Simulation summary

Q: What does rSCAN give for a neutral Sn vacancy in SnSi7 (P-43m) (32-atom cell, Sn-rich) (remark: doubtful: it includes the strain energy of another functional's geometry)?
A: The defect formation energy is 3.56 eV.

Q: What does optB88-vdW give for a WTiO4(001) slab (#14) (film thickness 9.9 Å)?
A: The electron affinity is 5.04 eV.

Q: What does DFT-PBEsol give for a TiP-type HfAs(11-20) slab (film thickness 7.5 Å)?
A: The electronic DOS in a window of about ±0.2 eV centered on the Fermi energy is 0.536 states/eV per atom.

Q: What does PBE0@PBE give for InGa2N3 (Cmc21)?
A: The computed band gap is 2.79 eV.

In experiments on TiSe (phase not stated), the formation enthalpy is -222 kJ/mol (298.15 K, provisional value, uncertainty 42 kJ/mol, phase homogeneity range uncertain, calorimetry).
Q: What does DFT-r2SCAN give for titanium monoselenide (TiSe) (#194) (remark: doubtful: it includes the strain energy of another functional's geometry)?
A: The E_form is -1.22 eV atom⁻¹.

Q: What does DFT-PBE give for BaCaLiMgZn2 (#6)?
A: The average distance between Mg and its 12 nearest neighbours is 3.288 Å and the average distance between Li and its 12 nearest neighbours is 3.289 Å.

In the lab, IrSi (Pnma) shows a work function of 5.08 eV (photoemission in UHV).
Task: estimate the DFT-PBEsol result for a MnP-type iridium monosilicide(001) slab (film thickness 12.5 Å).
Answer: E_vac − E_F 4.85 eV

Q: What does DFT-PBE give for a TiVO4(100) slab (#119) (film thickness 5.7 Å)?
A: The E_vac − E_F is 4.81 eV.